Computed values

Formula; Symmetry; experiment; Functional; Bulk modulus B [GPa]
InRu3Sc4; P4/mmm; -; r2SCAN meta-GGA; 129
W10Cr2N13; P4/mbm; -; r2SCAN meta-GGA; 338
Na23AgC12N24; Cm; -; r2SCAN meta-GGA; 48
Ba4TcO6; P4/mmm; -; r2SCAN meta-GGA; 100
Sn5Cu6; C2/m; Sn5Cu6 (C2/c): bulk modulus = 84.4 GPa (ultrasonic pulse-echo); DFT (PBEsol); 97
YCaO2; R-3m; -; r2SCAN meta-GGA; 139
Al3Rh2Ru2Ti2; I4/mmm; -; r2SCAN meta-GGA; 203
IrNiGe2; Pmc2_1; -; r2SCAN meta-GGA; 167
Ti8N7; P4_332; -; r2SCAN meta-GGA; 254
SrLi2C3; I4/mmm; -; r2SCAN meta-GGA; 72
sodium tetraiodoaluminate; Pnma; -; r²SCAN+rVV10; 11
AlSiTe; R-3m; -; r²SCAN+D4; 31
ThYO3I; P4/nmm; -; r2SCAN meta-GGA; 44
Al4SnTe4; I-4; -; r2SCAN meta-GGA; 33
GaTeBr; Pnnm; -; r²SCAN+rVV10; 21
Fe5MgO9; P-1; -; r²SCAN+U; 193
Nb2Zr4Sc4KC9F2; R-3m; -; r²SCAN+rVV10; 169
Co7Ti4Ge4; P-43m; -; r2SCAN meta-GGA; 186
Al2ZnBeAs2Te2; P-42_1m; -; r2SCAN meta-GGA; 63
vanadium pentafluoride; P1; -; r²SCAN+rVV10; 5
Y4PbTe3; I4/mmm; -; r²SCAN+rVV10; 65
Zr4C3; I4_132; -; r2SCAN meta-GGA; 176
Ge2SeS; P2_1/m; -; r²SCAN+rVV10; 30
Ti5Si3O; P6_3/mcm; -; r2SCAN meta-GGA; 173
LiBr; F-43m; LiBr (Fm-3m): bulk modulus = 23.8 GPa; r²SCAN+rVV10; 22
Co16Nb15TiGe12Si4; R3m; -; r2SCAN meta-GGA; 195
Sn7Co16Fe7LiP; R3m; -; r2SCAN meta-GGA; 176
HgRuV2; P4/nmm; -; r2SCAN meta-GGA; 132
K5La4HO8; P-1; -; r2SCAN meta-GGA; 59
BeLi2GeSe4; I-4; -; r²SCAN+rVV10; 44
NiPd3Hg4; P4/mmm; -; r2SCAN meta-GGA; 132
ZnCdCa3As2S2; R3m; -; r²SCAN+rVV10; 62